Calculated properties

When alpha-beryllium sulfate is calculated with MACE-MPA-0 (machine-learned potential), the volume is 12 Å³ per atom. Measurements on BeSO4 (I-4) find a volume of 11.59 Å³/atom (diffraction).